DFT results

Crystal & Symmetry & System & Theory & Remark & net spin moment [μ_B/atom] & measured \\
\hline
TaFeNi2 & P4/mmm & - & BLYP & - & 0.22 & - \\
Mn3FeCo2Ni6 & Pmm2 & +2% biaxial strain in (001), no Poisson relaxation & HSE06 & - & 1.82 & - \\
PuGa2 & P6/mmm & biaxial ε∥ = +1.5%, (11-20) plane & mTASK & - & 2.03 & - \\
TiMnFePt & Pmmm & +2.4% axial strain along [001] at fixed cross-section & AM05 & - & 1.15 & - \\
K2BaIrO4 & I-4m2 & biaxial ε∥ = +2%, (001) plane & SCAN & - & 0.00 & - \\
TiHf2VO8 & C222 & +2% biaxial strain in (100), no Poisson relaxation & OFR2 & - & 0.08 & - \\
Cu3Au-type Ni3In & - & ferromagnetically ordered & LDA & - & 0.16 & - \\
barium cobalt niobate (Ba3CoNb2O9) & P-3m1 & sheared by +2.25% between the [0001] and [11-20] axes & r2SCAN & - & 0.20 & unstrained Ba3CoNb2O9 (P-3m1): saturation moment per atom 0.14 μB (powder, in a saturating field, 0.64 K, high-field VSM) \\
FeRh4ZnSn2 & P4/mmm & - & rVV10 & not the ground state & 0.49 & - \\
PuCo3 & R-3m & +1.5% biaxial strain in the (0001) plane & PBEsol & doubtful & 0.41 & - \\
ScMnAsO & P4/nmm & up-down-up-down spin configuration & SCAN+rVV10 & - & 0.00 & - \\
Pb2RuTaO6 & P4/mmm & - & AM05 & - & 0.07 & - \\
SnMn3STe3 & P3m1 & - & PBEsol & - & 1.87 & - \\
Fe6AlSi & P-6m2 & - & WC & - & 1.53 & Fe3Al0.5Si0.5 (alloy): saturation moment per atom 1.38 μB (10 K, spontaneous magnetisation, vibrating sample magnetometer) \\
HgCoC4N4Se4 & I-4 & - & HISS & - & 0.21 & - \\
Mn2RuAuSb2 & P-4m2 & uniaxially strained by +3% along [110] & rMS-RPBEl & - & 1.29 & - \\
MnFe2MgN & P4/mmm & -1% biaxial strain in the (001) plane & WC & - & 0.72 & - \\
Co2AuSn & P4/mmm & +2% biaxial strain in (100), no Poisson relaxation & LDA & - & 0.29 & - \\
Fe6PtNi & P4/mmm & P4/mmm order with 67% unlike pairs & PBEsol & - & 2.16 & - \\
Co2NiGa & P4/mmm & - & r2SCAN & - & 0.83 & - \\
Pt2Cu2Mn & R-3m & on the lattice of Pt2Cu2Al & mBEEF & - & 0.82 & - \\
Co8Fe4SnSi3 & Pm-3m & - & WC & - & 1.32 & - \\
Pd3Ni13 & P-6m2 & P = 10 GPa & SOGGA & - & 0.55 & - \\
PtNi6Ge & P-6m2 & ferromagnetically ordered & PBEsol & - & 0.19 & - \\
Hg2CrAl3O8 & R-3m & - & r2SCAN & - & 0.21 & - \\
ZrNi8 & I4/mmm & on the lattice of ZrIr8 & r2SCAN & - & 0.46 & - \\
CoCu2 & P-3m1 & biaxial ε∥ = -1.5%, (0001) plane & r2SCAN & - & 0.58 & - \\
Cr3Au5 & Cmmm & P = 4 GPa & r2SCAN & not the ground state & 1.58 & - \\
Sr2RhMnN & P4/mmm & - & PBEsol+SOC & - & 0.84 & - \\
BaOsF6 & R-3m & - & PBEsol+SOC & - & 0.18 & - \\
CrRh2Ni9 & P4/mmm & - & MGGAC & - & 0.91 & - \\
Sr3NiN2O & P4/mmm & biaxial ε∥ = +0.75%, (001) plane & HSE06 & - & 0.00 & - \\